Computed values

PET-OMAD-S (machine-learned potential) run on cubic potassium fluoride KF in Fm-3m, at 10 gigapascals (remark: without LO-TO splitting) finished: highest Γ-point phonon frequency = 279 cm^-1; vs measured: KF (Fm-3m) at ambient pressure: highest zone-centre phonon = 185.8 cm⁻¹
LDA run on rhombohedral ScGaPAs in R3m (remark: without LO-TO splitting) finished: highest Γ-point phonon frequency = 341 cm^-1
PET-OMAD-S (machine-learned potential) run on GeSi3 in P-4m2 (remark: without LO-TO splitting) finished: highest Γ-point phonon frequency = 482 cm^-1; vs measured: Si0.75Ge0.25 (diamond-type random alloy, Fd-3m): highest zone-centre phonon = 502 cm⁻¹ (film, 300 K, Raman scattering)
PET-MAD-S 1.6 (machine-learned potential) run on hexagonal intermetallic RuAl in P-6m2, lattice parameters set to RuCu values (remark: without LO-TO splitting) finished: highest Γ-point phonon frequency = 333 cm^-1
PET-MAD-S 1.6 (machine-learned potential) run on GaAl2AsN4 in I-42m (remark: without LO-TO splitting) finished: highest Γ-point phonon frequency = 661 cm^-1
r2SCAN run on tetragonal tantalum niobium carbide Ta3NbC4 in P4/mmm (remark: without LO-TO splitting) finished: highest Γ-point phonon frequency = 649 cm^-1
PBEsol run on HgZnSTe in R3m (remark: without LO-TO splitting) finished: highest Γ-point phonon frequency = 291 cm^-1
PBEsol run on cubic intermetallic PtK2 in Fm-3m (remark: without LO-TO splitting) finished: highest Γ-point phonon frequency = 119 cm^-1